Formula  Space group  Case  Method  Volume [Å3/atom]  lab value
ZrGeO4  Cmmm  -  r2SCAN  11.1  ZrGeO4 (I41/a): volume = 10.41 Å³/atom (diffraction)
In5Ga3Se7S  P3m1  +1.6% biaxial strain in the (0001) plane  r2SCAN+D3(BJ)  27.8  -
Sr4TeSe3  P4/mmm  -  SevenNet-0 (machine-learned potential)  33.1  -
AgH2OCl  Pmma  -  PBEsol  13.2  -
Ni5Fe3  R-3m  (0001) biaxial strain, ε = -1.6%  PET-OMat-S (machine-learned potential)  10.8  -
Ge2MnTe4  R-3m  (0001) biaxial strain, ε = +0.5%  rev-vdW-DF2  27.2  -
Ir3PuB2  P6/mmm  (0001) biaxial strain, ε = +2.4%  MACE-MPA-0 (machine-learned potential)  14.0  -
GaSe  Fm-3m  -  LDA  19.5  GaSe (P63/mmc): volume = 24.13 Å³/atom (diffraction)